1. LuSbPNF2 (Pm, #6): GGA-PBE atomic volume 18 Å^3/atom
2. MnAs2O4 (P42/mbc, #135): PBE+U atomic volume 16 Å^3/atom
3. Ru2Si (Pnma): GGA-PBEsol atomic volume 13 Å^3/atom
4. CrB-type ThRh: r²SCAN atomic volume 23 Å^3/atom
5. HfZrTi2S8 (Pmm2, #25): GGA-PBEsol atomic volume 21 Å^3/atom
6. MoSeTe (Pm, #6), +1.6% isotropic strain within the (001) plane: vdW-DF-C09 atomic volume 24 Å^3/atom
7. Pb3Ti2SnO9 (P4/mmm, #123), under an applied pressure of 3 GPa: r²SCAN atomic volume 12 Å^3/atom
8. ZnWO3 (R-3c, #167), [11-20] axis strained uniaxially by +1.5%: GGA-PBEsol atomic volume 11 Å^3/atom
9. In6As5N (P31m): DFT-LDA atomic volume 25 Å^3/atom
10. low clinoenstatite MgSiO3: MACE-MPA-0 (machine-learned potential) atomic volume 11 Å^3/atom [experiment: volume = 10.41 Å³/atom (diffraction)]
11. VHfTaSe6 (P3m1, #156): PBE+D3(BJ) atomic volume 21 Å^3/atom
12. MnFeNi2 (I-4m2, #119): MEAM (force field) (remark: not the ground state) atomic volume 12 Å^3/atom
13. KAg2AuO2 (Imm2, #44): GGA-PBE atomic volume 21 Å^3/atom
14. Li2SrSnS4 (I-42m): CHGNet 0.3.0 (machine-learned potential) atomic volume 23 Å^3/atom [experiment: volume = 21.94 Å³/atom (296 K, diffraction)]
15. ordered Sn0.1Si0.9 (I-4, #82): r²SCAN atomic volume 21 Å^3/atom
16. TiNbO4 (I-4m2, #119), [110] axis strained uniaxially by -0.8%: r²SCAN atomic volume 12 Å^3/atom
17. ordered Mg0.6Zn0.4Se (C2/m, #12): MACE-MPA-0 (machine-learned potential) atomic volume 20 Å^3/atom
18. RuAl5Cu (P-6m2): SevenNet-0 (machine-learned potential) atomic volume 15 Å^3/atom
19. Ga2Te5 (I4/m): GGA-PBE atomic volume 34 Å^3/atom
20. 2H-AlCuO2 (P63/mmc), at 3 GPa: PET-OMat-S (machine-learned potential) atomic volume 10 Å^3/atom [experiment: AlCuO2 (P63/mmc) at ambient pressure: volume = 9.99 Å³/atom (diffraction)]
21. wurtzite SiGe (P63mc), +1.2% uniaxial strain along [11-20]: r²SCAN atomic volume 22 Å^3/atom
22. Fe5Co3 (Cmmm, #65), -0.75% isotropic strain within the (001) plane: SevenNet-0 (machine-learned potential) (remark: doubtful: it relaxed to a cell whose proportions differ from the given one's by over 8%) atomic volume 11 Å^3/atom
23. PtNiGeSi (Pmc21, #26): GGA-PBE atomic volume 15 Å^3/atom
24. ordered Mo0.5W0.5 (P3m1, #156): GGA-PBEsol atomic volume 16 Å^3/atom